{"compound": "Cu₂Mg₂Se₂S", "space_group": "R3m, No. 160", "method": "DD-RSH-CAM with spin-orbit coupling", "theoretical Eg^dir − Eg (DD-RSH-CAM) [eV]": 0.00}
{"compound": "Ti₅CuSn₃", "space_group": "P6₃/mcm, No. 193", "method": "r²SCAN", "E_form [eV per atom]": -0.4}
{"compound": "LiCoSbO₄", "space_group": "Imma, No. 74", "method": "r²SCAN", "total magnetic moment per atom [Bohr magnetons per atom]": 0.0}
{"compound": "KBO₂", "space_group": "I4̄2d, No. 122", "method": "HSE06", "total magnetic moment per atom [Bohr magnetons per atom]": 0.0}
{"compound": "RbLi₂FeF₆", "space_group": "R3̄, No. 148", "method": "r2SCAN+U", "remark": "the magnetic order is undecided", "total magnetic moment per atom [Bohr magnetons per atom]": 0.5}
{"compound": "TiO", "space_group": "Pm3̄m, No. 221", "method": "PBE", "total magnetic moment per atom [Bohr magnetons per atom]": 0.0}
{"compound": "UO₃", "space_group": "P2/m, No. 10", "method": "HSE06", "theoretical min. direct gap [eV]": 3.74, "experiment": "UO3 (P21): band gap 2.17 eV (experimental value quoted from Idriss)"}
{"compound": "LiCr₃O₈", "space_group": "C2/m, No. 12", "method": "r2SCAN+U", "E_form [eV per atom]": -1.9}
{"compound": "Cs2PtI4", "space_group": "P4/mmm", "method": "HSE06", "theoretical energy gap [eV]": 2.5}
{"compound": "FeRuZnSi", "space_group": "I-4m2", "method": "r²SCAN", "E_form [eV per atom]": -0.2}
{"compound": "K₃WN₃", "space_group": "C2/m, No. 12", "method": "r²SCAN", "mass per unit volume [g/cm³]": 4.01, "energy relative to competing phases [meV per atom]": 74, "cohesive energy [eV per atom]": 4.07}
{"compound": "Pr₆Fe₁₃In", "space_group": "I4/mcm, No. 140", "method": "r²SCAN", "mass per unit volume [g/cm³]": 7.04, "energy relative to competing phases [meV per atom]": 32, "DOS at the Fermi level [per eV per atom]": 0.83}
{"compound": "MnCoCuSn", "space_group": "F-43m", "method": "r²SCAN", "total magnetic moment per atom [Bohr magnetons per atom]": 0.0}
{"compound": "Mg2Cd2SeS3", "space_group": "R-3m", "method": "r2SCAN+rVV10", "E_form [eV per atom]": -1.2}
{"compound": "CaF₂·6H₂O", "space_group": "R3̄, No. 148", "method": "r2SCAN+D3", "atomic volume [Å³/atom]": 8}
{"compound": "MoBr₃", "space_group": "P6₃/mcm, No. 193", "method": "r2SCAN+rVV10", "E_form [eV per atom]": -0.8, "experiment": "MoBr3 (phase not stated): formation enthalpy -284 kJ/mol (298 K)"}
{"compound": "Be₂GeSiN₄", "space_group": "Pm, No. 6", "method": "r2SCANh", "atomic volume [Å³/atom]": 9}
{"compound": "Sc₄CoC₂O", "space_group": "P6₃/mmc, No. 194", "system": "double counting: fixed, kelvin: 600", "method": "PBEsol+DMFT at 600 K with a fixed double counting", "relative DMFT spectral weight of the magnetic ions at the poorer gap edge (taken as 0 for no gap or a gap set by a wide band) [%]": 0.0}
{"compound": "RaNiMn2O6", "space_group": "Cmcm", "method": "r²SCAN", "E_form [eV per atom]": -2.1}
{"compound": "RbCuCl₃", "space_group": "I4/mcm, No. 140", "system": "double counting: following, kelvin: 600", "method": "PBEsol+DMFT at 600 K", "relative DMFT spectral weight of the magnetic ions at the poorer gap edge (taken as 0 for no gap or a gap set by a wide band) [%]": 0.0}
{"compound": "Mn6Ir2N", "space_group": "Pmma", "method": "r²SCAN", "mass per unit volume [g/cm³]": 10.32, "cohesive energy [eV per atom]": 4.67, "DOS at the Fermi level [per eV per atom]": 0.469}
{"compound": "FeSbOF₆", "space_group": "C2, No. 5", "method": "r2SCAN+U", "mass per unit volume [g/cm³]": 3.82}
{"compound": "HfOs2", "space_group": "Fd-3m", "method": "r²SCAN", "bulk elastic modulus [GPa]": 289}
{"compound": "Cu₂GeO₄", "space_group": "I4̄2m, No. 121", "method": "r²SCAN", "bulk elastic modulus [GPa]": 104}